DFT results

When unstrained Rh5B4 (P63/mmc) is measured, the volume is 10.72 Å³/atom (diffraction). PET-MAD-S 1.6 (machine-learned potential) predicts that hexagonal Rh5B4 [P63/mmc] ((10-10) in-plane biaxial strain of -1.2%) has a volume of 10.7 Å³/atom.